First-principles data

PET-OMat-S (machine-learned potential) gives Hf3ZrRu4Co16 in P-43m an aggregate shear-wave velocity V_S of 2.607 km/s and a Debye temperature derived from elastic moduli of 371.5 K.
hybrid DFT (HSE06) predicts that the neutral point defect Sc_Ru in Sc2Ru3Co in No. 166 (24-atom simulation cell, with respect to the elemental phases) (remark: doubtful: it includes the strain energy of another functional's geometry) has a ΔE_f of 0.55 eV.
DFT (PBEsol) predicts that Na2CuAs in No. 63 has a formation energy of -0.34 eV per atom.
r2SCAN+SOC gives the (110) MgLaSi2 surface in No. 141 (thickness t = 6.0 Å) a work function φ of 3.47 eV.
vdW-DF3-opt2 predicts that KLiCu2Br4 in No. 23 (remark: doubtful: it includes the strain energy of another functional's geometry) has a formation energy of -1.13 eV per atom.
DFT (PBEsol) gives the point defect O_N (site 2 of 6) in TaW4MoN6 in No. 156 (1 out of 24) a density of states N(E) averaged over approximately E_F ± 0.4 eV of 0.639 states/eV per atom.
DFT-LDA gives ZrPt4Pd in No. 63 a calculated band-gap energy of 0.00 eV.
BEEF-vdW gives a neutral O interstitial in Ga5AlN3Sb3 in Cm (36-atom cell, from the pure elements) (remark: doubtful: it includes the strain energy of another functional's geometry) a ΔE_f of -2.46 eV.
DFT (PBEsol) gives RuRhPtAl3 in No. 38 a lowest optical-branch frequency at the BZ center (negative for an imaginary mode) of 111.3 1/cm.
DFT (PBEsol) predicts that Si5C3 in No. 156 has a density of states N(E) averaged over approximately E_F ± 0.4 eV of 0.226 states/eV per atom.
hybrid DFT (HSE06) predicts that the (100) Sn2HgBi2 surface in No. 2 (thickness t = 8.8 Å) (remark: doubtful: it includes the strain energy of another functional's geometry) has a surface energy γ of 0.27 J/m2.
DFT (PBEsol) gives Cl substituting for As in chalcopyrite ZnGeAs2 in I-42d (1 in 16) (remark: doubtful) a net μ_spin per cell of 0.102 μB and a maximum atom-resolved spin moment of 0.013 μB.
DFT (PBEsol) predicts that Pb3S2Se in No. 71 has a Debye temperature derived from elastic moduli of 220.8 K.
DFT (PBEsol) gives the (100) CrRh8 surface in No. 139 (thickness t = 8.0 Å) a density of states N(E) averaged over approximately E_F ± 0.2 eV of 1.217 states/eV per atom.
r2SCAN+rVV10 predicts that the point defect Be_P (site 1 of 4) in beta-zinc diphosphide in No. 14 (1 out of 32) has a calculated largest energy gap near the Fermi level of 1.008 eV and a calculated energy gap between occupied and unoccupied states of 0.000 eV. Experiment gives undoped ZnP2 (P21/c) a band gap of 1.6 eV (a direct gap, at an unstated temperature, from exciton absorption spectra).
DFT-LDA predicts that the (100) HfTa2Ge2 surface in No. 127 (thickness t = 10.4 Å) has a work function φ of 4.72 eV.
DFT (r2SCAN) predicts that the point defect As_Pd in A15 V3Pd (1 out of 8) has an a-axis length of 4.772 Å, an average nearest-neighbor distance at the 12-coordinate dopant site of 2.617 Å and a change in average atomic volume of -0.568 %.
BEEF-vdW predicts that Sc2InAlC in No. 123 has a density of states N(E) averaged over approximately E_F ± 0.4 eV of 0.286 states/eV per atom.
DFT-LDA gives a neutral B interstitial in TiIrAl3 in Pm-3m (30-atom cell) a density of states N(E) averaged over approximately E_F ± 0.4 eV of 0.923 states/eV per atom, a net μ_spin per cell of 0.003 μB and a maximum atom-resolved spin moment of 0.000 μB.
rMS-RPBEl predicts that Ba4Sb3As in No. 1 (remark: doubtful: it includes the strain energy of another functional's geometry) has an excess enthalpy over a mechanical mixture of C2/m BaSb and C2/m BaAs of 13.68 meV/atom.
BEEF-vdW predicts that Ta substituting for Ti (next to 12 Co and 4 Ti) in Ti3NbCo8 in Cm (1 in 9) (remark: doubtful: it includes the strain energy of another functional's geometry) has an energy of substitution of 0.23 eV.
DFT (PBEsol) gives the point defect Si_Ge (site 1 of 2) in YGe2NbO8 in No. 119 (1 out of 8) an energy of substitution of -3.38 eV.
DFT (r2SCAN) predicts that a neutral Ru vacancy (next to 6 Ru, 6 Ti and 2 Zn) in Ti5Ru6Zn in Immm (24-atom cell, from the pure elements) has a ΔE_f of 2.32 eV.
PBEsol+DMFT gives Ru3Co in No. 187 a largest screened d-shell local moment in the paramagnetic phase of 0.660 μB and a max. d-shell μ_inst of 1.649 μB.